Bi₂Pb₃O₃ [P2₁/m] by r2SCAN+rVV10 => volume 24.8 Å³ per atom
BaTeF₆ [Fdd2] by r2SCAN, of the electrons alone, at long wavelengths => refractive index 1.562, birefringence 0.024
ZrTi4Tc3 [P4/mmm] by r²SCAN (remark: the magnetic order is undecided) => largest atomic moment 0.49 μB, magnetisation 0.20 T, size of the spin polarisation at Fermi level 17 %, lead of parallel spins over the best other order 3 meV per magnetic atom
ThRu2SiC [Cmcm] by PBEsol, fully quasi-harmonic => mean linear thermal expansion at 300 K in the full quasi-harmonic approximation by PBEsol 5.9 10⁻⁶/K
CsSi₄Se₁₀H₃ [P-1] by r2SCAN+rVV10 => density 3.67 g/cm³, energy above competing phases 15 meV/atom, cohesive energy 3.50 eV/atom
bromine monochloride (BrCl) [Cmcm], spin-unpolarized by r2SCAN+rVV10 => volume 28.1 Å³ per atom
strontium lanthanum aluminate (SrLaAlO₄) [I4mm] by r²SCAN => density 5.94 g/cm³, energy above competing phases -10 meV/atom, cohesive energy 6.40 eV/atom [measured: SrLaAlO4 (tetragonal, I4/mmm): density = 5.93 g/cm³]
Zr₂SiAsPo₂ [P-4m2] by r2SCAN+rVV10 => formation energy -0.81 eV per atom
BaAuSF [Cmme] by r2SCAN+rVV10 => density 7.34 g/cm³, energy above competing phases -41 meV/atom, cohesive energy 4.79 eV/atom
LiMnSb [P4/nmm] by r²SCAN => volume 22.6 Å³ per atom
W₂LiN₄H₃ [R3m] by HSE06 with spin-orbit coupling => spin splitting at the conduction edge in HSE06 43 meV, band gap with spin-orbit coupling in HSE06 1.34 eV, spin splitting at the valence edge in HSE06 0.000 meV, Rashba coefficient of the valence edge in HSE06 0.00 eV Å, excess of the least direct gap over the band gap with spin-orbit coupling in HSE06 0.26 eV, valley splitting of the valence edge in HSE06 0.000 meV
Be₂Rh₃ [I4/mmm] by r²SCAN => density 9.66 g/cm³, energy above competing phases 18 meV/atom, states at Fermi level 0.83 per eV per atom
Pt3TlB2 [P6/mmm] by GGA-PBEsol => volume 14.5 Å³ per atom
Ca3SnGe2Te6 [Pm] by a switching path => ideal switching field 2.0 MV/cm
LiNa₂SbSe₃ [P2₁3] by r2SCAN+rVV10 => volume 24.6 Å³ per atom
tin(II) chloride fluoride (SnClF) [Pnma] by r2SCAN+rVV10 => volume 22.8 Å³ per atom [measured: volume = 22.59 Å³/atom (diffraction)]